intermetallic TaW (P2/m, no. 10); GGA-PBE; lattice constant a: 2.826 Å; lattice constant b: 4.584 Å; lattice constant c: 7.909 Å; density: 17.74 g/cm³; mean distance to the nearest neighbour: 2.751 Å; β of the conventional cell: 90.64 °
Sn₄SSe₂Te (Pmmm, no. 47); DFT-LDA; highest zone-centre vibration of the computed cell: 168.3 cm⁻¹
barium strontium zirconium oxide (BaSr₃Zr₂O₈) (Amm2, no. 38); r²SCAN (remark: doubtful); mean electron effective mass: 0.55 m_e
titanium nickel silicide (TiNiSi₂) (Pmn2₁, no. 31), (100) surface, thickness t = 5.7 Å; DFT-LDA; surface energy: 1.84 J/m2
Ba5Ta2Nb2O15 (P-3m1); GGA-PBEsol; elastic constant C33: 189.0 GPa; elastic constant C44: 52.55 GPa
InAl2P2As (P3m1); DFT-LDA; calculated smallest direct gap: 1.492 eV
CdO (F-43m); GGA-PBE; volume: 17.1 Å³/atom; vs measured: CdO (Fm-3m): volume = 12.95 Å³/atom (diffraction)
cadmium zinc sulfide (CdZn₂S₃) (I4̄m2, no. 119), (100) surface, thickness t = 3.9 Å; PBE+rVV10L; calculated smallest direct gap: 2.331 eV